DFT results

As measured, NiMoO4 (C2/m) has an ordered moment of 1.45 μB (for Ni, 1.5 K, neutron powder diffraction). According to HSEsol, wolframite-type nickel(II) molybdate (remark: not the ground state) has a largest spin moment on one atom of 1.723 μB.

According to HSE, tetragonal BaRa2PbF8 (space group #123) has a highest zone-centre vibration of the computed cell of 316.4 cm⁻¹ and an energy of mixing from BaRa3F8 and BaPb3F8 in the Pm-3m structure of 8.799 meV/atom.